1. (010) MgZn₃S₄ surface [Cm, No. 8], 7.7 Å film: HSE06 hybrid DFT calculated electronic band gap 3.92 eV [experiment: Zn0.75Mg0.25S (alloy, P63mc): band gap = 3.95 eV (film, 300 K, optical transmission)]
2. (112̄0) Ta₆Nb surface [R3̄, No. 148], 12.3 Å film: r²SCAN+SOC (remark: doubtful: it includes the strain energy of another functional's geometry) surface energy per unit area 2.90 J/m2
3. Ba2YbReO6 [Fm-3m], As substituting for O, 1 in 24: v2-sregTM DOS near E_F (about ±0.4 eV) 0.467 states/eV per atom
4. Hf₂TiSe₂Te₄, substitutional Br on the Te site (Br(Te)) (next to 3 Hf) in a sheet, 1 in 12: DFT (PBEsol) substitution energy -1.07 eV
5. (112̄0) Ca₄PdAu₂Ag surface [R3̄m, No. 166], 10.1 Å film: HSE06 hybrid DFT calculated electronic band gap 0.00 eV
6. Mn₂N [P3̄1m, No. 162], substitutional O on the N site (O(N)) (site 1 of 2), 1 in 9: rev-vdW-DF2 DOS near E_F (about ±0.4 eV) 0.807 states/eV per atom, spin polarization ratio near the Fermi energy 6.53 %, total magnetization of the cell 38.41 μB, largest local spin magnetic moment μ_spin 2.296 μB
7. Tl₂LiAgBr₂Cl₂ [Pmm2, No. 25]: vdW-DF-cx mean atomic volume 27.4 A^3/atom
8. L12 Ni₃Sn [Pm3̄m, No. 221], substitutional Nb on the Sn site (Nb(Sn)), 1 in 8: r2SCAN meta-GGA lattice parameter a 3.681 Å, avg. dopant–NN distance (12 neighbors) 2.567 Å, relative change in volume per atom -0.575 %
9. (100) Cs₂HgClBr₃ surface [Immm, No. 71], 10.9 Å film: HSE06 hybrid DFT E_vac − E_VBM 5.84 eV
10. SrO₃ [Aea2, No. 41]: r²SCAN+D3(BJ) E_form -1.56 eV atom⁻¹
11. (101̄0) Y₃PdAl₃Si₂ surface [P6̄2m, No. 189], 17.8 Å film: HSEsol (remark: doubtful: it includes the strain energy of another functional's geometry) surface energy per unit area 1.37 J/m2
12. CoCuIn [Cmcm, No. 63]: N12 DOS near E_F (about ±0.4 eV) 0.759 states/eV per atom, largest local spin magnetic moment μ_spin 1.135 μB
13. TaNbMo2As8 [Pm]: mBEEF (remark: doubtful: it includes the strain energy of another functional's geometry) mixing energy relative to NbMoAs₄ and TaMoAs₄ in the P2/m structure 0.044 meV atom⁻¹
14. CdZn₂STe₂ [P3m1, No. 156]: DFT (PBEsol) harmonic mean of the directional hole effective masses 0.192 m0, G_Hill 21.93 GPa, Hill Young's modulus E_H 57.89 GPa, elastic tensor component C11 89.50 GPa, elastic tensor component C12 38.53 GPa
15. BaAlBO₃F₂ [P6₃/m, No. 176], neutral O monovacancy (V(O)), 48-atom cell, from the pure elements: MACE-MPA-0 (machine-learned potential) formation energy E_f 6.26 eV
16. WTi₂Si₂C₅ [R3m, No. 160], neutral antisite Si on the W sublattice (Si(W)), 40-atom cell: BEEF-vdW (remark: doubtful: the average over energy may be far from the value at the Fermi level itself, and can even change the other way) DOS near E_F (about ±0.4 eV) 0.260 states/eV per atom
17. Au3Sb2 [Ibam], (010) surface, 17.0 Å film: HSE06 hybrid DFT DOS near E_F (about ±0.2 eV) 0.389 states/eV per atom
18. (110) Pt₅Cu surface [P4/mmm, No. 123], 7.8 Å film: r²SCAN+SOC (remark: doubtful: it includes the strain energy of another functional's geometry) surface energy per unit area 2.03 J/m2
19. SrNbIr [P4/nmm, No. 129], substitutional W on the Nb site (W(Nb)), 1 in 8: PET-OMat-S (machine-learned potential) substitution energy 0.87 eV
20. U₂Rh₂In [P4/mbm, No. 127]: WC magnetic moment per atom 0.52 μ_B/atom
21. MgCd₂S₃ [Cm, No. 8], neutral Cd monovacancy (V(Cd)) (site 2 of 4), 36-atom cell: DFT (PBEsol) (remark: doubtful: the moment doesn't fit the electron count, so bands are partly filled on this k-mesh) total magnetization of the cell 1.423 μB, largest local spin magnetic moment μ_spin 0.223 μB
22. Zr₃TaW₈ [P3m1, No. 156]: DFT (PBEsol) polycrystalline P-wave velocity 4.870 km/s, transverse acoustic velocity v_T in polycrystalline form 2.428 km/s, Debye temperature derived from elastic moduli 310.2 K
23. (010) Al₄PAsSb₂ surface [Cm, No. 8], 4.1 Å film: r2SCAN meta-GGA E_vac − E_VBM 5.68 eV
24. (001) CaPdIn₂ surface [Cmcm, No. 63], 11.6 Å film: LDA (VWN) DOS near E_F (about ±0.2 eV) 0.556 states/eV per atom
25. Zr6NO [P-31c], P substituting for O, 1 in 4: DFT (PBEsol) substitution energy 3.68 eV
26. Au₄Ga₃Sn₃ [P3m1, No. 156], neutral Au monovacancy (V(Au)) (site 4 of 4), 40-atom cell: r2SCAN meta-GGA DOS near E_F (about ±0.4 eV) 0.338 states/eV per atom
27. Ca₅YAg₃ [Amm2, No. 38]: HSE06 hybrid DFT calculated electronic band gap 0.00 eV
28. Mn₃Cu₄Ge₂, film, in (101̄0) orientation,, about 12 Å thick (on the ordered crystal's own axes), with Au for the outermost Cu: HSE06 hybrid DFT magnetic moment per atom 1.30 μ_B/atom
29. (101) MnFe₂Al₃ surface [P4/mmm, No. 123], 8.1 Å film: DFT (PBEsol) mean nearest-neighbour (NN) spacing 2.438 Å, vertical distance between the film's topmost and bottommost nuclei 7.190 Å, shortest interatomic distance d_min 2.394 Å
30. (101̄0) IrNi₅ surface [P6̄2m, No. 189], 11.3 Å film: DFT-LDA (remark: doubtful: it includes the strain energy of another functional's geometry) surface energy per unit area 3.00 J/m2
31. Ir4NbSn7 [Fd-3m], far pair: optB88-vdW (remark: doubtful) DOS near E_F (about ±0.4 eV) 0.456 states/eV per atom
32. (001) Cu₂HfS₂Se surface [C2/m, No. 12], 13.3 Å film: DFT (PBEsol) E_vac − E_VBM 4.47 eV